Computed values

## LaNi2H5 (space group Cmm2)
r²SCAN results
highest vibration at Γ, without the longitudinal shift: 1699 cm⁻¹
lowest optical vibration: 97 cm⁻¹
frequency of H in step with its own copies: 1169 cm⁻¹

## NaAsS2 (space group P2_1), wavelength: 1550
crystal optics for second-harmonic generation (r2SCAN's bands, shifted to HSE06's gap) results
walk-off of the best phase-matched direction at 1550 nm: 7.8 degrees
birefringence at 1550 nm: 0.494
shortest phase-matched harmonic: 584 nm

## Zr4PdSb (space group I422)
r²SCAN results
density: 7.63 g/cm³
energy above competing phases: 76 meV/atom
cohesive energy: 5.46 eV/atom
states at Fermi level: 1.18 per eV per atom

## Be2ThB2O7 (space group Pnma)
HSE06 results
calculated least direct gap: 6.28 eV

## Hg2W2TeSe3 (space group P3m1)
HSE06 with spin-orbit coupling results
calculated band gap: 1.0 eV

## IrBe3 (space group P63/mmc)
r²SCAN results
formation energy: -0.4 eV per atom

## Lu2NiPd (space group P4/mmm)
r²SCAN results
volume: 19 Å³ per atom

## TaMo2SbS6 (space group C2/m)
optB86b-vdW results
volume: 20 Å³ per atom

## SrAcAlO4 (space group C2/m)
r²SCAN results
formation energy: -3.4 eV per atom

## Na3HO (space group R-3)
rev-vdW-DF2 results
calculated band gap: 2.5 eV

## Rb2TiOCl4 (space group P4mm)
r2SCAN+rVV10 results
volume: 27 Å³ per atom

## Li2ZnO2 (space group P4_2/nmc)
HSE06 results
calculated band gap: 4.2 eV

## Mn3As2 (space group P-3m1)
r²SCAN results
net magnetic moment: 0.0 μB per atom
lab value: Mn3As2 (C2/m): net moment 0.198 μB/atom (in a field of 10 kOe, at a low temperature, by magnetometry, on a powder)

## CaY4Ge3 (space group P-31m)
r2SCAN, from the Fermi surface results
mean plasma frequency: 0.60 eV

## NbS2ICl (space group P-1)
HSE06 results
calculated band gap: 2.3 eV

## K2Na6Ni3Ga4 (space group C2/m)
r2SCAN+rVV10 results
volume: 30 Å³ per atom

## LiAu2I3 (space group Fmmm)
r2SCAN+rVV10 results
volume: 32 Å³ per atom

## CsCd2AsI2 (space group P-4m2)
r2SCAN+rVV10 results
density: 5.10 g/cm³
energy above competing phases: 23 meV/atom
cohesive energy: 2.40 eV/atom

## CaCd2As2 (space group P-3m1)
a calculation of effective masses (r2SCAN on HSE06's structure, without spin-orbit coupling) results
mean hole mass: 0.41 mₑ
density-of-states mass of the electrons: 0.10 mₑ
electron mass in the lightest direction: 0.08 mₑ
electron mass in the heaviest direction: 0.22 mₑ
electrons' distance to the next band at their edge: 0.33 eV
density-of-states mass of the holes: 0.81 mₑ

## K2Ni3S4 (space group Fddd)
r²SCAN results
volume: 21 Å³ per atom
lab value: volume 20.80 Å³/atom (diffraction)

## ScInSe2 (space group R-3m)
r2SCAN+rVV10 results
net magnetic moment: 0.0 μB per atom

## aluminium arsenite (AlAsO3) (space group Pnma)
G0W0 with the Bethe-Salpeter equation (from r2SCAN) results
remark: estimated for the indirect exciton, with the direct one at 5.14 eV
calculated optical gap by G0W0 and the Bethe-Salpeter equation: 5.05 eV

## Mg3Hg2Sn (space group Pmma)
GGA-PBEsol results
volume: 21 Å³ per atom

## Rb2CdBr4 (space group I4/mmm)
r2SCAN+rVV10 results
calculated band gap: 3.0 eV

## BaNbO2N (space group P4mm)
r²SCAN results
static dielectric constant: 36

## LuRh2Zn3 (space group P6/mmm)
a learned potential, which relaxed it where DFT didn't results
volume, as a learned potential alone relaxes it: 16.19 Å³ per atom
formation energy, as a learned potential alone relaxes it: -0.541 eV per atom
energy above rivals, as a learned potential alone relaxes it: 54 meV per atom

## AcC6 (space group P6/mmm)
GGA-PBEsol results
mean linear thermal expansion at 300 K in the full quasi-harmonic approximation by PBEsol: 3.8 10⁻⁶/K
share of the other modes' expansion at 300 K that stiffening modes cancel, by PBEsol: 11 %

## Zr2N2ICl (space group Pmm2)
r2SCAN+rVV10 results
volume: 22 Å³ per atom

## Ba2AcAu3Si3 (space group P-6m2)
r2SCAN+rVV10, from the Fermi surface results
mean plasma frequency: 3.88 eV

## NdPdTl (space group P-62m)
r²SCAN results
formation energy: -0.7 eV per atom

## Mg2BeSi3N6 (space group P21)
r²SCAN results
volume: 10 Å³ per atom

## TaZnAl2 (space group I4/mmm)
r²SCAN results
net magnetic moment: 0.0 μB per atom